Experimentally, CaTiSiO5 (C2/c) has a volume of 11.49 Å³/atom (diffraction).
Task: estimate the SCAN result for sphene (calcium titanosilicate) (#15).
Answer: atomic volume 11.4 Å^3/atom

Experiment gives LaS (Fm-3m) a volume of 24.24 Å³/atom (diffraction).
Q: What does BLYP give for NaCl-type lanthanum monosulphide?
A: The atomic volume is 26.9 Å^3/atom.

Q: What does r²SCAN+D4 give for EuMg2Sb2 (#164)?
A: The spin contribution to the Eu magnetic moment is 6.92 μ_B.

Q: What does DFT-PBE give for Re2Al (I4/mmm)?
A: The heat of formation is -0.25 eV/atom.

Measurements on AuSn (P63/mmc) find a formation enthalpy of -30.5 kJ/mol (hexagonal, 298 K).
Task: estimate the rVV10 result for δ-AuSn (P63/mmc).
Answer: heat of formation -0.17 eV/atom

In the lab, FeCl2 (R-3m) shows a volume of 21.91 Å³/atom (diffraction).
Task: estimate the revPBE+D3 result for CdCl2-type iron dichloride (remark: D3 may have made this false).
Answer: atomic volume 20.2 Å^3/atom

Measurements on PdTe2 (P-3m1) find a = 4.037, c = 5.126 Å (Cd(OH)2 type, 293 K, X-ray powder diffraction).
Q: What does revPBE give for 1T-palladium ditelluride?
A: The cell parameter a is 4.127 Å and the unit-cell edge length c is 5.277 Å.

Task: estimate the r²SCAN+D3 result for Nb (Im-3m).
Answer: net spin moment 0.00 μB per atom